Simulation summary

| crystal | space group | case | functional | volume [Å³/atom] | expt. |
|---|---|---|---|---|---|
| MnO | Pca2$_{1}$, no. 29 | - | r²SCAN+U | 13.5 | MnO (Fm-3m): volume = 11.02 Å³/atom (diffraction) |
| K$_{4}$Si$_{2}$(OH)F$_{11}$ | P2$_{1}$2$_{1}$2$_{1}$, no. 19 | - | DFT-r2SCAN | 13.8 | - |
| DyZr3N2 | P21/c | - | DFT-r2SCAN | 17.3 | - |
| Y$_{2}$ZnGeO$_{6}$ | P2$_{1}$/c, no. 14 | - | DFT-r2SCAN | 13.1 | - |
| SrCrTiO$_{6}$ | P$\bar{1}$, no. 2 | - | DFT-r2SCAN | 13.1 | - |
| Ru$_{7}$C | P$\bar{3}$m1, no. 164 | - | DFT-r2SCAN | 12.5 | - |
| Sc$_{6}$Ir$_{2}$B | P4/mmm, no. 123 | - | DFT-r2SCAN | 19.1 | - |
| W4CrFePtCu | P4/nmm | - | DFT-r2SCAN | 14.6 | - |
| In | Cmce, no. 64 | - | DFT-r2SCAN | 28.9 | In (I4/mmm): volume = 26.14 Å³/atom (diffraction) |
| Nb$_{7}$C$_{2}$ | P2$_{1}$, no. 4 | - | DFT-r2SCAN | 15.8 | - |
| NaZnBi$_{6}$ | R3m, no. 160 | - | DFT-r2SCAN | 33.4 | - |
| Ta2VNi6Ga3 | Immm | - | DFT-r2SCAN | 12.6 | - |
| La$_{2}$Ni$_{2}$Te$_{5}$ | C2/m, no. 12 | - | r²SCAN+rVV10 | 27.0 | - |
| B2Se3 | Cmc21 | no spin | r²SCAN+rVV10 | 17.1 | - |
| U$_{2}$Re$_{3}$Si | P6$_{3}$/mmc, no. 194 | - | DFT-r2SCAN | 17.4 | - |
| CoSbF$_{6}$ | P$\bar{1}$, no. 2 | - | r²SCAN+U+rVV10 | 13.2 | - |
| AlCrGeSe$_{5}$ | P$\bar{1}$, no. 2 | - | r²SCAN+rVV10 | 25.5 | - |
| CoGaGe2 | P-3m1 | - | DFT-r2SCAN | 15.9 | - |
| Mn2Fe3Ge3 | Cmcm | - | DFT-r2SCAN | 13.3 | - |
| Cs$_{3}$NiO$_{2}$ | P4$_{2}$/mnm, no. 136 | - | DFT-r2SCAN | 27.8 | - |
| In2Ti2VS6 | P-31m | - | DFT-r2SCAN | 21.6 | - |
| Ti$_{2}$FeSb$_{3}$ | P6$_{3}$/mmc, no. 194 | - | DFT-r2SCAN | 21.1 | - |
| LaGa$_{2}$P$_{3}$ | Pm, no. 6 | no spin | r²SCAN+rVV10 | 22.6 | - |
| Ni$_{2}$SiO$_{5}$ | P$\bar{1}$, no. 2 | - | r²SCAN+U | 10.4 | - |
| Ta5Ge | P-4m2 | - | DFT-r2SCAN | 17.5 | - |
| Nb$_{2}$V$_{3}$Ge | R$\bar{3}$m, no. 166 | - | DFT-r2SCAN | 15.0 | - |
| Co$_{2}$GaF$_{7}$ | P$\bar{1}$, no. 2 | - | r²SCAN+U | 11.6 | - |
| PtCrO4 | I41md | - | DFT-r2SCAN | 10.2 | - |
| Cu$_{3}$Ge | Fm$\bar{3}$m, no. 225 | - | DFT-r2SCAN | 12.4 | - |
| TiW2O7 | Pbam | - | r²SCAN+U+rVV10 | 11.9 | - |
| ScRuN | Pmma, no. 51 | - | DFT-r2SCAN | 12.1 | - |
| Sc$_{2}$W$_{2}$C$_{3}$ | C2/m, no. 12 | no spin | DFT-r2SCAN | 12.9 | - |